K2CuBiBr6 [Fm-3m] (at 1 GPa) was studied in DFT-PBE, where its hole eff. mass (directional harmonic avg.) equals 0.385 m_0.
A 2D form of FeI2 (under an in-plane biaxial strain of +0.5%) was studied in DFT-HSE06 (remark: not the ground state), where its net spin moment equals 1.33 μB per atom.
Within DFT-PBE, PbZrO3 [No. 99] (biaxially strained by +3.6% in the (100) plane) is found to have a calculated E_g^dir of 2.684 eV.
Within PBE+D3(BJ), ordered ZrS0.5Se1.5 [No. 156] (keeping the Sn2SSe3 lattice) is found to have an arithmetic mean of the Voigt and Reuss shear moduli of 23.93 GPa, a polycrystalline Young's modulus (Hill) of 57.07 GPa, a second-order elastic constant C11 of 104.2 GPa, a second-order elastic constant C12 of 17.65 GPa and a second-order elastic constant C13 of 7.28 GPa.
Within DFT-PBE, antifluorite K2Se is found to have a V/N of 38.6 A^3/atom. Experimentally, K2Se (Fm-3m) has a volume of 37.69 Å³/atom (diffraction).
Within vdW-DF-cx, SnHgS2 [No. 99] is found to have a calculated energy gap of 0.00 eV.
Within r2SCAN+rVV10+SOC, Zn3SeTe2 [I-4m2] is found to have a ΔH_f of -0.60 eV atom⁻¹.
Ge2Si [No. 44] (P = 4 GPa) was studied in DFT-PBEsol, where its calculated E_g^dir equals 0.910 eV.
Within DFT-PBE, Hf3W3Ga2 [No. 155] (biaxially strained by +1% in the (0001) plane) is found to have an ε_zz (z normal to the (0001) plane) of -1.089 %.
Within rSCAN, LuNbO4 [P-4m2] is found to have a calculated energy gap of 1.76 eV.
NaAgClBr [No. 160] (biaxially strained by -1.5% in the (0001) plane) was studied in RPBE, where its V/N equals 26.1 A^3/atom.
Within PW91, CoZnO2 [P3m1] (-3% biaxial strain in the (0001) plane) (remark: not the ground state) is found to have an avg. Fermi velocity v_F of 1.123 10⁵ m/s, a spin polarisation in the vicinity of the Fermi level of -40.45 % and a maximum spin magnetic moment on a single atom of 2.342 μB.
Within vdW-DF, FePtSb [No. 189] (P = 4 GPa) is found to have a mean density of states in a window of roughly ±0.2 eV centred on E_F of 1.110 states/eV per atom, a spin polarisation in the vicinity of the Fermi level of -57.94 % and a maximum spin magnetic moment on a single atom of 2.613 μB.
SnHgSeTe [No. 25] (+4.5% axial strain along [010] at fixed cross-section) was studied in DFT-r2SCAN, where its calculated energy gap equals 0.00 eV.
B2 TiCo [Pm-3m] was studied in DFT (LDA) (remark: doubtful), where its V/N equals 12.2 A^3/atom.
Within r2SCAN+D3(BJ), ordered In0.5Ga0.5S0.125Se0.875 [No. 6] (uniaxially strained by +2.4% along [010]) is found to have a calculated energy gap of 0.77 eV.
Within DFT-PBE, Ba3HfTi2O9 [No. 25] is found to have a V/N of 13.8 A^3/atom.
Within SevenNet-0 (machine-learned potential), MnFePtCo5 [Pmmm] is found to have a V/N of 11.6 A^3/atom.
Within rev-vdW-DF2, ScB2N3 [R-3c] (on the lattice of AlB2N3) is found to have a nearest-neighbor distance averaged over all atoms of 1.501 angstrom and an average Sc-site bond length (3 nearest neighbors) of 1.985 angstrom.
Within DFT (LDA), AlBNP [No. 156] is found to have a calculated E_g^dir of 1.456 eV.
RbSr3AsSe2 [P4/mmm] (-1% biaxial strain in the (001) plane) was studied in vdW-DF-cx, where its mean density of states in a window of roughly ±0.2 eV centred on E_F equals 0.193 states/eV per atom, its strain energy equals 1.871 meV per atom and its average in-plane normal stress (+ tensile, − compressive) equals -0.872 GPa.
Sr2AlNbO6 [No. 123] was studied in DFT-PBEsol, where its V/N equals 11.9 A^3/atom.
SrZrO3 [No. 38] was studied in DFT-PBE, where its ΔH_f equals -3.28 eV atom⁻¹. In the lab, SrZrO3 (Pnma) shows a formation enthalpy of -1778.2 kJ/mol (298 K).
Pb2AlTaO6 [No. 123] was studied in DFT (LDA), where its V/N equals 11.9 A^3/atom.
CuGaO2 [P3m1] was studied in MACE-MPA-0 (machine-learned potential), where its V/N equals 12.7 A^3/atom. Measurements on CuGaO2 (R-3m) find a volume of 11.32 Å³/atom (diffraction).
CdFeOS [No. 160] was studied in PBE+U, where its mean density of states in a window of roughly ±0.2 eV centred on E_F equals 0.081 states/eV per atom, its spin polarisation in the vicinity of the Fermi level equals 73.53 % and its maximum spin magnetic moment on a single atom equals 3.512 μB.
Within DFT-r2SCAN, YSc2N3 [No. 164] is found to have an arithmetic mean of the Voigt and Reuss shear moduli of 147.4 GPa, a polycrystalline Young's modulus (Hill) of 353.1 GPa, a second-order elastic constant C11 of 390.3 GPa, a second-order elastic constant C12 of 100.4 GPa and a second-order elastic constant C13 of 90.26 GPa.
Within DFT-r2SCAN, HfZrVN3 [No. 156] (biaxially strained by -0.8% in the (0001) plane) (remark: doubtful) is found to have a mean density of states in a window of roughly ±0.2 eV centred on E_F of 0.486 states/eV per atom, a strain energy of 1.889 meV per atom and an average in-plane normal stress (+ tensile, − compressive) of -3.434 GPa.
V2N [I41/amd] (+1.12% shear strain between [110] and [001]) was studied in DFT-PBE, where its calculated energy gap equals 0.00 eV.
ordered In0.6Ga0.4As0.4Sb0.6 [No. 160] was studied in DFT-HSE06, where its calculated energy gap equals 0.00 eV.
Pb4HgSnS6 [No. 164] was studied in SevenNet-l3i5 (machine-learned potential), where its V/N equals 25.8 A^3/atom.
Cu6STe5 [Pmm2] (+0.5% biaxial strain in the (001) plane) was studied in DFT-r2SCAN, where its mean density of states in a window of roughly ±0.4 eV centred on E_F equals 0.476 states/eV per atom.